r²SCAN predicts that NaSnP (P63mc) has a calculated energy gap of 0.9 eV. Experiment gives NaSnP (P63mc) a band gap of 0.95 eV (powder, diffuse reflectance).